First-principles data

Calculations on MoRu [P-6m2, hexagonal] ((0001) biaxial strain, ε = -1.2%) with DFT (PBEsol) (remark: without LO-TO splitting) yield a highest zone-center phonon of 162 cm⁻¹.
Calculations on MgCdSTe [P3m1] (+3% biaxial strain in the (0001) plane, other dimensions held) with PBE+D3(BJ) (remark: without LO-TO splitting) yield a highest zone-center phonon of 327 cm⁻¹.
With DFT-LDA, we obtain for ScGaSb2 [P3m1, trigonal] (remark: without LO-TO splitting) a highest zone-center phonon of 237 cm⁻¹.
Calculations on ordered Sn0.1875Si0.3125Ge0.5 [Pmm2, orthorhombic] with PET-MAD-S 1.6 (machine-learned potential) (remark: without LO-TO splitting) yield a highest zone-center phonon of 387 cm⁻¹.
Calculations on hafnium germanate [P-4m2, tetragonal] with MACE-MPA-0 (machine-learned potential) (remark: without LO-TO splitting) yield a highest zone-center phonon of 708 cm⁻¹.
When unstrained BaS (Fm-3m) is measured, the highest zone-centre phonon is 150 cm⁻¹ (infrared reflection TO mode). Calculations on rock-salt barium sulfide [Fm-3m, cubic] (+2% uniaxial strain parallel to [110]) with r2SCAN meta-GGA (remark: without LO-TO splitting) yield a highest zone-center phonon of 152 cm⁻¹.
With DFT (PBE), we obtain for a 2D slab of indium monotelluride (in the InSe lattice) (remark: without LO-TO splitting) a highest zone-center phonon of 212 cm⁻¹.
Calculations on FeCo5Pt6 [Cmmm, orthorhombic] with EAM (force field) (remark: without LO-TO splitting) yield a highest zone-center phonon of 243 cm⁻¹.